1. magnesium metavanadate (C2/m): DFT-r2SCAN b-axis length 3.450 angstrom, average nearest-neighbor distance 1.737 angstrom, mean separation ⟨d⟩ between vanadium and its 5 closest neighbors 1.819 angstrom [lab value: a = 9.296, b = 3.5, c = 6.741 Å (monoclinic brannerite-type, powder XRD, on the paper's own axes)]
2. FeCo4Pt6Cu (Pmm2): DFT-r2SCAN b-axis length 5.428 angstrom, unit cell dimension c 11.02 angstrom, crystallographic density D_x 15.63 g/cm³, average nearest-neighbor distance 2.641 angstrom, mean separation ⟨d⟩ between platinum and its 12 closest neighbors 2.674 angstrom
3. Ti2F3Br3 (Amm2): r²SCAN+D3(BJ) (remark: doubtful) b-axis length 10.06 angstrom, unit cell dimension c 6.815 angstrom
4. RbKAuSb (Amm2), tellurium on the antimony site (Te_{Sb}) (10-fold site), 1 in 8: DFT-r2SCAN b-axis length 10.71 angstrom
5. ScPtGa (Pnma): DFT-r2SCAN b-axis length 4.325 angstrom, unit cell dimension c 7.510 angstrom [lab value: a = 6.308, b = 4.334, c = 7.514 Å (Guinier powder XRD, on the paper's own axes)]
6. KTeOF3 (P21): DFT-PBEsol (remark: doubtful) b-axis length 4.753 angstrom
7. Ge5Si (P21), In substituting for Si, 1 in 4: DFT-r2SCAN (remark: doubtful: two programs disagree under PBEsol) b-axis length 7.053 angstrom
8. C7NH3S (P1): r²SCAN+D3(BJ) (remark: doubtful: this method may have relaxed the cell to another structure than the given one) b-axis length 5.766 angstrom, crystallographic density D_x 1.678 g/cm³
9. GaI2 (C2): DFT-HSE06 (remark: doubtful) b-axis length 8.738 angstrom
10. I (C2), Cl substituting for I (site 3 of 4), 1 in 24: rVV10 b-axis length 4.460 angstrom
11. red lead (Pbam), selenium on the lead site (Se_{Pb}) (site 1 of 2), 1 in 12: DFT-r2SCAN b-axis length 10.06 angstrom, unit cell dimension c 3.457 angstrom, change in average atomic volume 1.928 %
12. SnSi3S4Te4 (P1): r²SCAN+D3(BJ) (remark: doubtful: two programs disagree under rev-vdW-DF2) b-axis length 7.548 angstrom
13. Cr8Ni (C2/m): DFT-r2SCAN b-axis length 8.429 angstrom, unit cell dimension c 2.840 angstrom, crystallographic density D_x 7.814 g/cm³, average nearest-neighbor distance 2.402 angstrom, mean separation ⟨d⟩ between nickel and its 8 closest neighbors 2.484 angstrom
14. CoPt3 (Pmmm), zinc on the platinum site (Zn_{Pt}) (next to 4 Co and 8 Pt), 16.7% Zn: DFT-r2SCAN (remark: doubtful) b-axis length 3.827 angstrom, unit cell dimension c 5.473 angstrom
15. SrHgAs2O7 (P-1), sulfur on the oxygen site (S_{O}) (site 3 of 7), 7.14% S: DFT-HSE06 (remark: doubtful: two programs disagree under PBEsol) b-axis length 7.227 angstrom
16. α-V2O5 (Pmmn), Sb substituting for V, 1 in 8: DFT-r2SCAN (remark: doubtful) b-axis length 11.63 angstrom, unit cell dimension c 4.336 angstrom, change in average atomic volume 1.158 %